First-principles data

[r2SCAN+D4] SiC (space group P6̄m2): mean atomic volume = 8.9 A^3/atom; vs experiment: SiC (R3m): volume = 10.35 Å³/atom (diffraction)
[PBE] MnCdTe₂ (space group P4̄m2): ΔH_f = -0.31 eV/atom
[PBEsol] B2 ZnAu: cell length a = 3.129 Å, crystallographic density D_x = 14.21 g/cc, average nearest-neighbor distance = 2.710 Å, smallest first-neighbour distance of zinc = 2.710 Å, largest Zn–ligand distance in the first coordination shell = 2.710 Å; vs experiment: a = 3.15 Å (β' cP2)
[HSE06] GaIn₃Te₂Se₂, sheet, -2% uniaxial strain in its plane, at right angles to a shortest lattice vector: computed lowest direct bandgap = 2.108 eV